DFT results

According to optB86b-vdW, CdI2-type HfSe2 has a calculated minimum direct band gap of 1.38 eV. Experiment gives HfSe2 (P-3m1) a smallest direct gap of 2.02 eV (1T, reflectivity).

At the HSE06 hybrid DFT level, NaMnAsO4 in Pnma shows a calculated minimum direct band gap of 3.72 eV and a calculated Eg (with SOC) of 3.49 eV.

At the r2SCANh level, Ba2CdTe3 in Pnma shows a calculated minimum direct band gap of 2.34 eV, a calculated Eg (with SOC) of 2.09 eV, a mass density of 5.58 g cm⁻³ and a decomposition energy ΔEd (compound minus competing phases) of 11 meV/atom.

At the r2SCAN+U+rVV10 level, TmBiTe3 in R3m (remark: 4f levels left out) shows a calculated minimum direct band gap of 1.28 eV.

According to HSE06 hybrid DFT, PbGe3S4 in Pm has a calculated minimum direct band gap of 1.97 eV and a calculated Eg (with SOC) of 1.16 eV.

At the HSE06 hybrid DFT level, HoFeO3 in Pnma (remark: 4f levels left out) shows a calculated minimum direct band gap of 3.64 eV. In experiments on it, the optical gap is 2.07 eV (taking the gap as direct, at room temperature, from a Tauc plot of absorbance, on a polycrystal).

According to HSE06 hybrid DFT, SrSm2O4 in Fd-3m (remark: 4f levels left out) has a calculated minimum direct band gap of 5.19 eV and a calculated Eg (with SOC) of 5.06 eV.

According to HSE06 hybrid DFT, Sr4As2O in I4/mmm has a calculated minimum direct band gap of 1.90 eV and a calculated Eg (with SOC) of 1.74 eV.

At the HSE06 hybrid DFT level, beta-Sr2SiO4 in P2_1/c shows a calculated minimum direct band gap of 6.37 eV.

According to r2SCAN+U+rVV10, Ta2VO6 in P42/mnm has a calculated minimum direct band gap of 0.84 eV.

At the r2SCAN+rVV10 level, TlAgTe in Pnma shows a calculated minimum direct band gap of 0.95 eV.

According to HSE06 hybrid DFT, Hf11TiO12N8 in Pmm2 has a calculated minimum direct band gap of 2.47 eV and a calculated Eg (with SOC) of 2.45 eV.

According to r2SCANh, sperrylite (PtAs2) has a calculated minimum direct band gap of 1.56 eV, a mass density of 10.68 g cm⁻³ and a decomposition energy ΔEd (compound minus competing phases) of -357 meV/atom. In the lab, it shows a density of 10.58 g/cm³ (sperrylite, natural crystal).

According to HSE06 hybrid DFT, Y2O2Se in P-3m1 has a calculated minimum direct band gap of 3.44 eV.

According to HSE06 hybrid DFT, CaHf(BO3)2 in R-3 has a calculated minimum direct band gap of 6.99 eV.

At the r2SCAN meta-GGA level, ferroelectric perovskite CdTiO3 in Pna2_1 shows a calculated minimum direct band gap of 2.86 eV. In the lab, CdTiO3 (Pnma) shows a band gap of 2.8 eV (powder, diffuse reflectance).